crystal  symmetry  system  functional  remark  result  experimental value
TaNb2C3  Immm, orthorhombic  -  PBEsol  -  E_form -0.70 eV per atom  -
CuZn5O6  Cm, monoclinic  -  LDA  doubtful  density of states within about 0.4 eV of the Fermi energy 0.330 states/eV per atom  -
Hf5S6Se2Te2  Cm, monoclinic  ε_[100] = +1%, uniaxial  PBE+D3(BJ)  -  unit cell dimension a 22.10 angstrom; b 3.666 angstrom; cell length c 9.160 angstrom; theoretical density 6.898 g/cm3; avg. NN distance rNN 2.585 angstrom; shortest Hf nearest-neighbour distance 2.507 angstrom  -
Zn3SeTe2  Cmc21, orthorhombic  -  SevenNet-l3i5 (machine-learned potential)  without LO-TO splitting  top zone-centre optical mode 194 cm^-1  -
Ga8Te3Se3S2  Cm, monoclinic  -  SevenNet-0+D3(BJ) (machine-learned potential)  -  polycrystalline shear modulus in the Voigt-Reuss-Hill approximation 12.52 GPa; E_VRH 32.48 GPa; ν_VRH 0.297  -
FeNiP2Br2  Pm, monoclinic  -  LDA  -  density of states within about 0.2 eV of the Fermi energy 0.526 states/eV per atom  -
Zr2TaCo2Si3  Cmc21, orthorhombic  -  PBE  -  density of states within about 0.4 eV of the Fermi energy 0.644 states/eV per atom  -
CdHgZn2S4  Cm, monoclinic  -1.2% biaxial strain parallel to (010)  Stillinger-Weber (force field)  -  volume 21.9 Å^3/atom  -
InB4N3As2  Cm  -  r2SCAN+D3(BJ)  -  calculated VBM–CBM gap 0.44 eV  -
Ti5Nb2C3N4  R3m, rhombohedral  -  vdW-DF-cx  -  density of states within about 0.4 eV of the Fermi energy 0.344 states/eV per atom  -
Ti3VB4  Pm, monoclinic  +3% biaxial strain parallel to (001)  PBE  -  density of states within about 0.2 eV of the Fermi energy 0.548 states/eV per atom; strain energy 27.05 meV per atom; mean in-plane normal stress in the tension-positive convention 13.38 GPa  -
K3Sb  P63/mmc  -  HSE06@PBE  -  calculated VBM–CBM gap 0.98 eV  band gap 1.1 eV (hexagonal, Na3As type, n-type)
Na2Co3F8  R-3m, rhombohedral  -  rev-vdW-DF2  -  E_form -2.10 eV per atom  -
CaCNP  R3m, rhombohedral  -  PBEsol  -  E_form -0.41 eV per atom  -
ScNbO4 (scandium orthoniobate)  P-4m2, tetragonal  -  PBE  -  directional harmonic mean hole mass ⟨1/mh*⟩⁻¹ 1.273 mₑ  -
GaInN2  C2/m, monoclinic  -  PBEsol  -  calculated VBM–CBM gap 0.26 eV  In0.5Ga0.5N (alloy, wurtzite, P63mc): band gap 1.75 eV (film, 295 K, optical absorption)